1. ordered In$_{0.25}$Ga$_{0.75}$As (#38), neutral arsenic vacancy (next to 3 Ga and 1 In), periodic cell with 32 atoms: PBEsol calculated HOMO-LUMO gap 0.000 eV
2. HfTe2 (P-3m1), neutral Li interstitial, under +1.2% of biaxial strain in the (0001) plane, 27-atom cell: vdW-DF2 density of states within about 0.4 eV of the Fermi energy 0.278 states/eV per atom
3. As1 Au1 O4 (#15), neutral gold vacancy, 36-atom cell, chemical potentials of the pure elements: MACE-MPA-0 (machine-learned potential) (remark: doubtful: it relaxed to a cell whose proportions differ from the given one's by over 8%) formation energy E$_f$ 4.21 eV
4. Al1 In1 N4 Y2 (#25): revPBE (remark: doubtful: the cell and its end members may not have kept one structure) E$_{mix}$ (ref. Y$_3$InN$_4$ and Al$_3$InN$_4$, both Pmmm) 101.5 meV/atom
5. ordered Mg$_{0.5}$Zn$_{0.5}$Te(11$\bar{2}$0) surface (#160), 6.6 Å thick film: PBE ionization energy 5.34 eV
6. 2H-GaS, 2D slab, 1-layer: LDA ionization energy 6.24 eV [experiment: GaS (P63/mmc): ionisation energy 6.5 eV (ultraviolet photoemission in ultrahigh vacuum)]
7. Al1 Ir1(11$\bar{2}$0) surface (#166), 8.4 Å thick film: LDA calculated bandgap 0.00 eV
8. Ba1 Cu1 P1(11$\bar{2}$0) surface (#194), 8.5 Å thick film: PBE ionization energy 2.90 eV